C7H9NO4S (P-1): calculated and measured properties

Volume: measured: 9.14 Å³/atom (295 K, diffraction) | calculated: r²SCAN+rVV10 8.72 Å³/atom